DFT results

ZnBi$_2$PbO$_6$ (R3) by GGA-PBEsol => calculated smallest direct gap 1.924 eV
Hf3TaS6Se2, sheet, +3% biaxial strain in its plane by GGA-PBE => density of states N(E) averaged over approximately E$_F$ ± 0.2 eV 0.368 states/eV per atom, strain-induced change in total energy 19.43 meV/atom, avg. in-plane σ$_{2D}$ (tension > 0) 2.570 N/m
Mg6ZnO7 (R-3m) by GGA-PBEsol => mean atomic volume 9.4 Å³ per atom
TaS$_4$ (P4/mcc) by PET-OMAD-S (machine-learned potential) (remark: without LO-TO splitting) => highest-frequency Γ mode without LO–TO splitting 385 1/cm
In3PAs2 (P3m1) by HSE03 => calculated energy gap 0.53 eV [experiment: In3PAs2 (alloy, F-43m): band gap 0.7 eV (0 K, transmission edge and photoluminescence)]
KLaTi$_2$O$_6$ (Fm$\bar{3}$m) by WC (remark: doubtful: the cells may differ in a second way, such as a distortion that only some of them made, so their differences needn't come from the stated change) => calculated energy gap 1.72 eV
BaSrRu$_2$O$_6$ (P4/mmm), (100) in-plane biaxial strain of -1% by GGA-PBEsol => spin polarization near E$_F$ 6.90 %, strain-induced change in total energy 3.333 meV/atom, average in-plane normal stress (+ tensile, − compressive) -3.468 GPa
MnNbI$_6$ (P$\bar{3}$1m) by LDA => net spin moment 0.50 μB per atom
ordered Ge$_{0.5}$Si$_{0.5}$O$_2$ (Cmmm), pressurized to 6 GPa by r²SCAN => average electron effective mass 0.38 m_e
MnTe (P63/mmc), +3.6% biaxial strain in the (0001) plane, other dimensions held by LDA (remark: doubtful: so small a gap may close between the k-points) => calculated energy gap 0.03 eV [experiment: MnTe (P63/mmc): band gap 1.3 eV (roughly, an indirect gap, at liquid-helium temperature, on a bulk sample)]
MgAl$_2$CGe (P3m1), uniaxial strain ε = -2.4% along [0001] by GGA-PBE => density of states N(E) averaged over approximately E$_F$ ± 0.2 eV 0.174 states/eV per atom, strain-induced change in total energy 2.859 meV/atom, σ$_{uniaxial}$ (tensile > 0) -2.459 GPa
PbGe$_2$S$_3$ (P$\bar{3}$m1) by PET-MAD-S 1.6 (machine-learned potential) => compression modulus 61 GPa
NaNbS2 (P63/mmc), -2.25% biaxial strain in the (0001) plane, other dimensions held by GGA-PBE => calculated smallest direct gap 1.453 eV
MnFeCo6 (P4/mmm), +1.6% biaxial strain in the (110) plane by GGA-PBEsol (remark: doubtful) => net spin moment 0.94 μB per atom
GeSi3O8 (C2), +1.2% biaxial strain in the (001) plane by PET-OMAD-S (machine-learned potential) => strain-induced change in total energy 0.653 meV/atom, average in-plane normal stress (+ tensile, − compressive) 0.578 GPa
InB$_5$N$_3$P$_3$ (P3m1) by GFN1-xTB (tight binding) => mean atomic volume 11.0 Å³ per atom
monoclinic Cu$_2$SnS$_3$, (001) in-plane biaxial strain of -1% by PW91 => strain-induced change in total energy 1.628 meV/atom, average in-plane normal stress (+ tensile, − compressive) -1.262 GPa
Li$_3$PS$_4$ (I$\bar{4}$2m), uniaxial strain ε = -2% along [110] by GGA-PBEsol => lowest optical phonon frequency at Γ (imaginary shown as negative) 89.04 1/cm
SnSTe, atomically thin sheet, lattice parameters set to MoSTe values by GGA-PBEsol => mean nearest-neighbour (NN) spacing 2.791 angstrom, distance between the outermost atomic planes 4.706 angstrom, mean Sn-site bond distance (CN = 6) 2.922 angstrom
ZnB2I8 (P-3m1) by PBE+D3(BJ) => mean atomic volume 38.2 Å³ per atom
ordered Ge$_{0.2}$Si$_{0.8}$C (P3m1) by GFN1-xTB (tight binding) => m$_h$* (harmonic average over directions) 0.878 m_e
rhombohedral Bi (R-3m) by PBE+SOC (remark: doubtful) => density of states N(E) averaged over approximately E$_F$ ± 0.4 eV 0.215 states/eV per atom
TaRuO$_4$ (P2$_1$/c) by MACE-MPA-0 (machine-learned potential) => Hill-averaged shear modulus G$_H$ 91.00 GPa, polycrystalline Young's modulus (Hill) 243.4 GPa
NbMo3C2N2 (P3m1), +2.4% biaxial strain in the (0001) plane by GGA-PBEsol => density of states N(E) averaged over approximately E$_F$ ± 0.2 eV 0.294 states/eV per atom
SnSe, sheet by PET-OMat-S (machine-learned potential) (remark: without LO-TO splitting) => highest-frequency Γ mode without LO–TO splitting 194 1/cm
zinc-blende InP (F-43m), +1% biaxial strain in the (001) plane by PET-OMat-S+D3(BJ) (machine-learned potential) => strain-induced change in total energy 1.221 meV/atom, average in-plane normal stress (+ tensile, − compressive) 0.773 GPa
Li$_6$CS (P$\bar{6}$m2) by GGA-PBEsol => ΔE$_f$ -0.29 eV per atom
SiO$_2$ (P6$_4$22), (0001) in-plane biaxial strain of -0.8% by non-SCC DFTB (tight binding) => lowest optical phonon frequency at Γ (imaginary shown as negative) -60.67 1/cm
L12 Ni3Mn (Pm-3m) by GGA-PBEsol => density of states N(E) averaged over approximately E$_F$ ± 0.2 eV 1.141 states/eV per atom, ⟨v$_F$⟩ 2.193 10⁵ m/s, spin polarization near E$_F$ 12.26 %, Hill-averaged shear modulus G$_H$ 106.2 GPa, polycrystalline Young's modulus (Hill) 271.3 GPa, elastic stiffness coefficient c$_{11}$ 289.3 GPa
CaPb$_3$I$_8$, atomically thin sheet, isotropic in-plane strain of +1.5% by GGA-PBE => lowest optical phonon frequency at Γ (imaginary shown as negative) 22.57 1/cm
ordered In$_{0.4}$Ga$_{0.6}$Sb (R3m) by PET-MAD-S 1.6 (machine-learned potential) => ΔE$_f$ -0.22 eV per atom
TaNiGa2 (I4/mmm), on the lattice of TaNiAl2 by GGA-PBEsol => net spin moment 0.00 μB per atom